VHfCN (R3m) | PBEsol | volume: 10 Å³/atom
Mg2SiGeO6 (Cm, monoclinic) | PBEsol | mean electron mass: 0.37 m_e
NaBiCl4, two-dimensional (2D) nanosheet, isotropic in-plane strain of +4% | LDA | ionization energy: 7.7 eV
tetragonal SrTiO3 (I4/mcm, tetragonal), (001) biaxial strain, ε = -3% | MACE-MPA-0+D3(BJ) (machine-learned potential) (remark: without LO-TO splitting) | top optical phonon: 868 cm-1; vs lab value: unstrained SrTiO3 (cubic perovskite, Pm-3m): highest zone-centre phonon = 546 cm⁻¹ (earlier experimental reports)
double perovskite Ca2TiSiO6, (001) biaxial strain, ε = +4.5% | PBE | calculated band gap: 2.2 eV
Zn3InPAs2 (P-6m2) | RPBE | volume: 23 Å³/atom
Bi2S3, two-dimensional (2D) nanosheet | r2SCAN | calculated smallest direct gap: 1.917 eV
BaFe2P2I2 (Immm, orthorhombic), magnetic moments reversed on every other (110) plane | PBE | net moment: 0.0 μB/atom
BaAg2Ga (R-3m, rhombohedral) | PBEsol | density of states within about 0.2 eV of the Fermi level: 0.555 states/eV per atom | mean Fermi velocity: 5.630 10⁵ m/s
3R-NbSe2 (R3m) | PBE+D3(BJ) | density of states within about 0.2 eV of the Fermi level: 0.870 states/eV per atom | mean Fermi velocity: 2.613 10⁵ m/s | Drude plasma energy (mean over directions): 3.063 eV | Drude plasma energy (in the basal plane): 3.445 eV | Drude plasma energy (along c): 2.102 eV | resistivity times mean free path, ρλ (mean over directions): 15.91 10⁻¹⁶ Ω m²; vs lab value: NbSe2 (P63/mmc): plasma energy = 2.71 eV (in the basal plane, conductivity sum rule to 8), plasma energy = 2.71 eV (in the basal plane, from the integrated optical conductivity, on a single crystal), plasma energy = 1.21 eV (along c, from the integrated optical conductivity, on a single crystal)
TlGaS2 (I4/mcm), on the lattice of TlGaSe2 | PBEsol | calculated smallest direct gap: 0.729 eV; vs lab value: unstrained TlGaS2 (monoclinic, C2/c): smallest direct gap = 2.62 eV (single crystal, low temperature, exciton peak plus estimated exciton binding energy, exciton absorption)
SnGeSb4S8, two-dimensional (2D) nanosheet | PBE | mean distance to the nearest neighbour: 2.626 Å | height between the outermost atoms: 10.48 Å | lattice constant a: 3.893 Å | lattice constant b: 6.781 Å | mean distance from the S site to its first shell of neighbours: 2.817 Å
Ti6CN5 (P2/m, monoclinic) | PBE | density of states within about 0.4 eV of the Fermi level: 0.381 states/eV per atom
Cd3STe2 (Cm, monoclinic), 0.5 GPa | r2SCAN | calculated smallest direct gap: 0.726 eV
zincblende SiGe, (001) biaxial strain, ε = -1% | r2SCAN | calculated smallest direct gap: 2.247 eV
rock-salt CaSe (Fm-3m), -1.2% uniaxial strain along [111] | PET-MAD-S 1.6 (machine-learned potential) | energy relative to the unstrained cell: 0.876 meV/atom | uniaxial stress, positive in tension: -0.868 GPa
LiNbO3-type TiFeO3 | PBEsol | volume: 10 Å³/atom; vs lab value: TiFeO3 (R-3): volume = 10.53 Å³/atom (diffraction)
K2OsF5Br (I4mm, tetragonal) | PBE | density of states within about 0.2 eV of the Fermi level: 0.590 states/eV per atom | spin polarisation near the Fermi level: -100 % | largest spin moment on one atom: 1.472 μB
InCo3BiS2 (R-3m), +3% biaxial strain in the (0001) plane | MACE-MPA-0 (machine-learned potential) | volume: 17 Å³/atom
CoNi4Si10 (I4/mmm, tetragonal) | PBEsol | density of states within about 0.4 eV of the Fermi level: 0.247 states/eV per atom
Au4SnSiSb4 (Amm2, orthorhombic) | MACE-MPA-0 (machine-learned potential) (remark: doubtful: it relaxed to a cell whose proportions differ from the given one's by over 8%) | shear modulus (Hill average): 8.30 GPa | Young's modulus (Hill average): 23.53 GPa
TiMoN2 (P4/mmm, tetragonal) | PBE | density of states within about 0.2 eV of the Fermi level: 0.600 states/eV per atom | mean Fermi velocity: 5.231 10⁵ m/s
ZrCrNbN3 (Imm2), at 16 GPa | PBE | net moment: 0.4 μB/atom
TiTaC (R3m, rhombohedral) | MACE-MPA-0 (machine-learned potential) | energy of formation: -0.6 eV/atom